We ran r2SCAN on trigonal ScCd2KTe4 [P-3m1] and found that its magnetization M is 0.00 μ_B/atom. When orthorhombic V2MnLuO6 [Pmc2_1] is calculated with r2SCAN, the ρ is 6.85 g/cm^3, the decomposition energy (negative if stable) is 24 meV per atom, the atomisation energy per atom is 6.22 eV/atom and the total DOS at the Fermi energy is 0.14 per eV per atom. We ran r2SCAN+rVV10 on orthorhombic TcOF2 [Cmc2_1] and found that its magnetization M is 0.00 μ_B/atom. We ran PBE on cubic CrH2 (chromium(II) hydride) [Fm-3m] and found that its mean atomic volume is 5.9 Å³/atom. When orthorhombic Os2PbO6 [Cmmm] is calculated with r2SCAN, the largest atomic magnetic moment is 0.85 μB, the magnetization is 0.00 T and the energy gain of the FM state over the most stable alternative spin configuration is -131 meV per magnetic atom. When CaFeVO5 [P-1] is calculated with r2SCAN, the largest atomic magnetic moment is 3.65 μB, the magnetization is 0.00 T and the energy gain of the FM state over the most stable alternative spin configuration is -231 meV per magnetic atom. When rhombohedral VMgLa2O6 [R-3] is calculated with r2SCAN+U, the mean atomic volume is 11.9 Å³/atom. We ran r2SCAN+rVV10 on tetragonal MnI2·4H2O [P4/m] and found that its largest atomic magnetic moment is 4.19 μB, its magnetization is 0.00 T and its energy gain of the FM state over the most stable alternative spin configuration is -35 meV per magnetic atom. When hexagonal TlZn2Cd2As3 [P6_3/mmc] is calculated with r2SCAN+rVV10, the calculated energy gap is 0.00 eV. When orthorhombic Ni(NH3)2Cl2 (diamminedichloronickel(II)) [Imm2] is calculated with r2SCAN+rVV10, the mean atomic volume is 9.8 Å³/atom. We ran r2SCAN+rVV10 on orthorhombic CsN5 (caesium pentazolate) [Imm2] (nonmagnetic calculation) and found that its mean atomic volume is 19.4 Å³/atom. We ran r2SCAN on NaBrF6 [R-3] and found that its bulk modulus K is 13 GPa. We ran r2SCAN on orthorhombic Ta3EuN5 [Cmcm] and found that its heat of formation is -1.35 eV/atom. When GeS2 [Pmc21] is calculated with PBE, the mean atomic volume is 28.6 Å³/atom. Measurements on GeS2 (I-42d) find a volume of 22.88 Å³/atom (diffraction). When tetragonal CoFe5Mn4 [P4/nmm] is calculated with r2SCAN, the mean atomic volume is 12.4 Å³/atom. We ran r2SCAN on triclinic CuCr2O12S2 [P-1] and found that its calculated energy gap is 0.31 eV.